Calculated properties

Compound, Symmetry, System, Functional, Result, observed
Ba2BiAlTe2Se3, "Pnma, orthorhombic", -, "r2SCAN with the gap of HSE06, with independent particles", optical constant k of the film at 248 nm 1.49; n_film(248 nm) 2.75, -
beta-lutetium pyrosilicate, -, -, DFT-HSE06, "theoretical smallest direct band-gap energy Eg,dir 6.54 eV; theoretical band-gap energy (incl. SOC) 6.53 eV", "optical gap 7.15 eV (10 K, exciton peak in synchrotron VUV luminescence excitation)"
CaPb4Se5, I4/m, -, DFT-HSE06, "theoretical smallest direct band-gap energy Eg,dir 1.50 eV", -
Bi3Te, "P-3m1, trigonal", -, r2SCAN+rVV10, formation energy -0.04 eV/atom, -
InGa3N4, P63mc, -, DFT-r2SCAN, magnetization M 0.00 μB/atom, -
SbAsTe3, "C2/m, monoclinic", temperature: 300, r2SCAN+rVV10, c-axis κ_lat at 300 K from first-principles Boltzmann transport (r²SCAN) 1.02 W m-1 K-1, -
Sn13O24, "P42/m, tetragonal", -, DFT-HSE06, theoretical electronic band gap 0.86 eV, -
BaZrN2, "P4/nmm, tetragonal", -, DFT-r2SCAN, density 5.83 g/cm³; energy above the convex hull of competing phases -136 meV per atom; atomisation energy per atom 5.85 eV/atom, -